Simulation summary

YAgSn2Se4 (P2/m, #10) was studied in r2SCAN+rVV10, where its bulk modulus B equals 62 GPa.
Sc2IrSn (P4/mmm, #123) was studied in r2SCAN meta-GGA, where its bulk modulus B equals 102 GPa.
Y4P3 (R-3m, #166) was studied in r2SCAN+rVV10, where its bulk modulus B equals 70 GPa.
MgVSi2O6 (C2/c, #15) was studied in r2SCAN+U, where its bulk modulus B equals 132 GPa.
Within r2SCAN+U, MnTaVO6 (P-31c, #163) is found to have a bulk modulus B of 132 GPa.
Within r2SCAN+rVV10, MnScInSe3 (Cmcm, #63) is found to have a bulk modulus B of 32 GPa.
ZrB12 (Fm-3m) was studied in r2SCAN meta-GGA, where its bulk modulus B equals 239 GPa. Experimentally, ZrB12 (Fm-3m) has a bulk modulus of 234 GPa (from elastic constants measured at low temperature).
Within r2SCAN+U, manganese tris(metaphosphate) (Cc, #9) is found to have a bulk modulus B of 49 GPa.